Simulation summary

Calculations on the (1 0 0) surface of tetragonal tin monophosphide (SnP) (#107) (11.5 Å thick layer) with DFT (PBEsol) yield a surface formation energy of 0.71 J/m².
With revPBE+D3(BJ), we obtain for rhombohedral ordered AlAs0.8Sb0.2 (11-20) (#160) (6.1 Å thick layer) an ionization energy of 5.12 eV.
Calculations on As substituting for S in NaLi2PS4 (I-4) (1 in 16) with DFT-LDA yield a total magnetization of the cell of 1 μ_B and a maximum site-projected spin moment of 0.322 μ_B.
Calculations on Mg2CdCl6 (P-31m) with vdW-DF-C09 yield an enthalpy of mixing ΔH_mix from the P-3m1 end members MgCl2 and CdCl2 of 5.194 meV per atom.
When MnO2 (P42/mnm) is measured, the ordered moment is 2.34 μB (for Mn). Calculations on beta-MnO2 (P42/mnm) with AM05 yield a density of states within about 0.4 eV of the Fermi energy of 0.310 states/eV per atom and a maximum site-projected spin moment of 2.408 μ_B.
Calculations on a sheet of SnSb2Te4 (R-3m) (1 layer) with rev-vdW-DF2 yield a cleaving energy of 0.36 J/m².
Calculations on the (11-20) surface of Ge4Si3C (R3m) (9.4 Å film) with DFT-LDA (remark: doubtful: it includes the strain energy of another functional's geometry) yield a surface formation energy of 0.89 J/m².
Calculations on a 2D form of orthorhombic ordered Zr0.75Ti0.25Se2 (#25) (1 monolayer) with HSE03 (remark: doubtful) yield an ionization energy of 6.12 eV.
Calculations on monoclinic HfSnO4 (0 1 0) (#14) (4.8 Å thick layer) with DFT (r2SCAN) yield a nearest-neighbor distance averaged over all atoms of 1.971 angstrom, a film thickness measured between the outermost atomic centers of 4.422 angstrom and a shortest interatomic distance of 1.947 angstrom.
Calculations on orthorhombic ordered Hf0.5Ti0.5Si2 (0 1 0) (#38) (3.6 Å thick layer) with RPBE yield an electron work function of 4.31 eV.
Calculations on a neutral tungsten vacancy defect in trigonal WNb2 (#164) (+1% biaxial strain in the (0001) plane (cubic {111}), 27-atom supercell, W-rich conditions) with DFT (r2SCAN) (remark: doubtful: it includes the strain energy of another functional's geometry) yield an energy of formation of 4.03 eV.
Calculations on the (1 1 0) surface of marshite (copper(I) iodide) (10.6 Å thick layer) with DFT (PBEsol) yield a surface formation energy of 0.16 J/m².
Calculations on rhombohedral HfZrCN (11-20) (#160) (8.2 Å thick layer) with DFT (PBE) yield an electron work function of 3.15 eV.
With MACE-MPA-0 (machine-learned potential), we obtain for trigonal SrZn2Sb2 (11-20) (#164) (4.5 Å thick layer) a surface formation energy of 0.42 J/m².
Calculations on tetragonal Ga3As2Sb (1 0 0) (#119) (10.3 Å thick layer) with HSEsol yield a computed min. direct gap of 1.254 eV.
With DFT (PBE), we obtain for triclinic Ga3As2Bi (#1) a lattice parameter a of 4.227 angstrom, a unit-cell parameter b of 7.366 angstrom and a c-axis lattice parameter of 11.18 angstrom.
With DFT (r2SCAN), we obtain for rock salt yttrium nitride (0 0 1) (#225) (12.3 Å thick layer) an ionization energy of 3.32 eV.
With PBE+D3(BJ), we obtain for a 2D form of orthorhombic antimony selenide (Sb2Se3) (#62) (2-layer-thick film) (remark: doubtful) an average electron effective mass of 0.19 m_e.
With DFT-LDA, we obtain for triclinic ordered Mg0.25Zn0.75Cl2 (#1) a hole conductivity effective mass (directional harmonic mean) of 1.077 m_e.
Calculations on a sulfur dopant on a nitrogen site (site 2 of 3) in monoclinic Hf2Ti4C3N3 (#5) (site fraction 1/9) with DFT (r2SCAN) yield a lattice parameter a of 5.438 angstrom, a unit-cell parameter b of 9.390 angstrom, a c-axis lattice parameter of 5.444 angstrom, an average nearest-neighbor distance at the 6-coordinate dopant site of 2.393 angstrom and a relative change in volume per atom of 2.958 %.
With hybrid DFT (HSE06), we obtain for a neutral In vacancy in InGa3S4 (P3m1) (32-atom cell) a computed highest occupied to lowest unoccupied eigenvalue gap of 0.000 eV and a maximum site-projected spin moment of 0.231 μ_B.
Calculations on a 2D form of orthorhombic Nb2S5 (#59) (1 monolayer) with r2SCAN+rVV10 yield a computed electronic band gap of 1.07 eV.
With vdW-DF-cx, we obtain for PbCdSSe (R3m) an average electron effective mass of 0.21 m_e.
With DFT (PBE), we obtain for orthorhombic TiIrSi2 (1 1 0) (#26) (8.9 Å thick layer) an electron work function of 4.87 eV.
Calculations on a neutral zinc interstitial in monoclinic ordered Cd0.4Zn0.6S (#8) (30 atoms/cell) with HSE06@PBE yield a computed largest energy gap near the Fermi level of 1.709 eV and a computed highest occupied to lowest unoccupied eigenvalue gap of 0.509 eV.
Calculations on a zinc dopant on an aluminum site in rhombohedral AgAlSSe (#160) ((0001) biaxial strain ε∥ = +3% (ordered-cell indexing), 7.69% Zn) with DFT (PBE) yield a lattice parameter a of 4.208 angstrom, a c-axis lattice parameter of 19.61 angstrom, a mean distance between the dopant and the closest atom of 2.243 angstrom and a relative change in volume per atom of 0.139 %.
Calculations on a neutral interstitial hydrogen atom in tetragonal cesium bromide (CsBr) (#139) (32-atom simulation cell, -1.5% equibiaxial strain parallel to (001)) with DFT (PBE) yield a total magnetization of the cell of 1 μ_B.
Calculations on a sheet of B2CS with DFT (PBEsol) (remark: doubtful) yield an EA of 3.61 eV.
Calculations on orthorhombic RuNi3 (#59) with DFT (PBEsol) yield a density of states within about 0.2 eV of the Fermi energy of 1.810 states/eV per atom.
Calculations on a 2D form of Hf2ZrSnSe8 with DFT (PBE) (remark: doubtful: the cell and its end members may not have kept one structure) yield a mixing enthalpy ΔH_mix with respect to Hf3ZrSe8 and ZrSn3Se8 in the same 2D structure of 20.73 meV per atom.
Calculations on a neutral molybdenum vacancy defect (site 1 of 3) in monoclinic WMo3S6Se2 (#8) (vs. pure elements, 24 atoms/cell) with vdW-DF-C09 yield an energy of formation of 5.81 eV.
With DFT (PBEsol), we obtain for a neutral Na vacancy (site 1 of 2) in Na2Cd3S4 (P-43m) (36-atom cell) an average outward displacement of the defect's nearest neighbors of -0.051 angstrom and a maximum host-atom displacement of 0.110 angstrom.